* Pt3Cu9Al4 in P-43m, No. 215: DFT (PBE) formation energy -0.38 eV/atom
* (C4H6O4)(Br2) in P-1, No. 2: r²SCAN+D4 volume 12.5 Å³/atom
* γ-LiFeO2 in I41/amd: DFT (PBE) net magnetic moment 0.00 μB/atom
* pyrite-type PtSb2: DFT (PBE) volume 23.5 Å³/atom; vs observed: volume = 22.28 Å³/atom (diffraction)
* CsBrO3 in R3m, No. 160: DFT (PBE) calculated band gap 4.27 eV
* Ce2Co15Al2 in R-3m, No. 166: DFT (r2SCAN) formation energy -0.11 eV/atom
* BaI2O6 in C2/c, No. 15: DFT (PBE) volume 19.8 Å³/atom
* Ba2BeP2 in Pnma, No. 62: r²SCAN+rVV10 volume 27.0 Å³/atom
* CrMnAs in P4/nmm, No. 129: DFT (r2SCAN) density 6.45 g/cm³, cohesive energy 3.50 eV/atom, states at Fermi level 0.656 per eV per atom
* Lu3H2O3F in P4_2mc, No. 105: r²SCAN+rVV10 net magnetic moment 0.00 μB/atom
* Li3NbO4 in I-42m, No. 121: DFT (r2SCAN) formation energy -2.58 eV/atom
* Zr2TaC3 in Immm, No. 71: DFT (PBE) formation energy -0.80 eV/atom